Calculated properties

Zn2Cd3STe4 [Cm, No. 8] was studied in GGA-PBEsol (remark: doubtful: it relaxed to a cell whose proportions differ from the given one's by over 8%), where its volume equals 29.4 Å³/atom.

Within PET-OMAD-S (machine-learned potential), Ca3Mg4Y2 [P-3m1] is found to have a volume of 29.4 Å³/atom.

LaCoPO [P4/nmm] was studied in GGA-PBEsol, where its volume equals 15.8 Å³/atom.

Ca3Bi3As2PSe3 [Cm] was studied in MACE-MPA-0 (machine-learned potential), where its volume equals 27.3 Å³/atom.

Within CHGNet 0.3.0 (machine-learned potential), YFe2Ge2 [I4/mmm, No. 139] is found to have a volume of 16.3 Å³/atom.

Within SevenNet-0 (machine-learned potential), Ag2TiTe3 [Cmc2_1, No. 36] is found to have a volume of 32.6 Å³/atom.

Within r²SCAN, CaCo2SiP [I4mm, No. 107] is found to have a volume of 14.2 Å³/atom.

CaTiF6 [R-3m, No. 166] was studied in PET-MAD-S 1.6 (machine-learned potential), where its volume equals 12.0 Å³/atom.

Within r²SCAN, Pd3Te3Se [Cm] is found to have a volume of 22.7 Å³/atom.

Within HSE, GaAl3Sb2As2 [Amm2, No. 38] is found to have a volume of 26.0 Å³/atom.

Within PET-OMat-S (machine-learned potential), Ca2Mg2Ag3Au5In4 [Cm] is found to have a volume of 20.9 Å³/atom.

TiTaRu2Al4 [P4mm, No. 99] was studied in r²SCAN, where its volume equals 15.6 Å³/atom.

Within GGA-PBEsol, Fe3Al [Immm] is found to have a volume of 11.3 Å³/atom.

Cs3KRb2S6 [Imm2] was studied in GGA-PBEsol, where its volume equals 38.2 Å³/atom.

IrRhZnSn [F-43m] was studied in MACE-MPA-0 (machine-learned potential), where its volume equals 15.4 Å³/atom.

Within GGA-PBEsol, Zr3Ta3NiGe2 [P-62m, No. 189] is found to have a volume of 17.5 Å³/atom.

Rh4Ni [I4/m] was studied in GGA-PBEsol, where its volume equals 12.9 Å³/atom.

Experimentally, BeO (P42/mnm) has a volume of 6.97 Å³/atom (diffraction). β-BeO was studied in SevenNet-0 (machine-learned potential), where its volume equals 7.3 Å³/atom.

Within GGA-PBEsol, YAsSe [Pnma, No. 62] is found to have a volume of 21.6 Å³/atom.

BeCdSnSiP4 [I-4, No. 82] was studied in vdW-DF3-opt1, where its volume equals 20.6 Å³/atom.

Within r²SCAN, Hf3In4 [P4/mbm] is found to have a volume of 23.2 Å³/atom.

Within r²SCAN, Y2ScGa3O9 [P6_3, No. 173] is found to have a volume of 11.8 Å³/atom.

In experiments on Rb2CuTaSe4 (Fddd), the volume is 31.01 Å³/atom (diffraction). Rb2CuTaSe4 [Fddd, No. 70] was studied in r²SCAN, where its volume equals 31.5 Å³/atom.

Within r²SCAN+SOC, Sr2Ca2Mg [I4/mmm, No. 139] is found to have a volume of 43.3 Å³/atom.

In experiments on Nb3Rh (Pm-3n), the volume is 16.73 Å³/atom (diffraction). Nb3Rh [Fm-3m, No. 225] was studied in r²SCAN+SOC, where its volume equals 16.7 Å³/atom.

Sc6Zn5Si [Cmmm] was studied in GGA-PBEsol, where its volume equals 17.8 Å³/atom.

Within HSE, Hf3TaPt4Si4 [Pm, No. 6] is found to have a volume of 15.7 Å³/atom.

HfNbC [Cm, No. 8] was studied in PET-OMat-S (machine-learned potential), where its volume equals 15.3 Å³/atom.

When Pt3Pb (Pm-3m) is measured, the volume is 16.71 Å³/atom (diffraction). Within LDA, L12 Pt3Pb [Pm-3m] is found to have a volume of 16.7 Å³/atom.

Sr4CaZn [P4/mmm, No. 123] was studied in GGA-PBEsol, where its volume equals 41.6 Å³/atom.

Experimentally, TeO2 (P41212) has a volume of 14.66 Å³/atom (diffraction). Within SevenNet-l3i5 (machine-learned potential), TeO2 [Fdd2] is found to have a volume of 16.6 Å³/atom.

Within HSE, Y2LuSc3Pd6 [Immm, No. 71] is found to have a volume of 19.6 Å³/atom.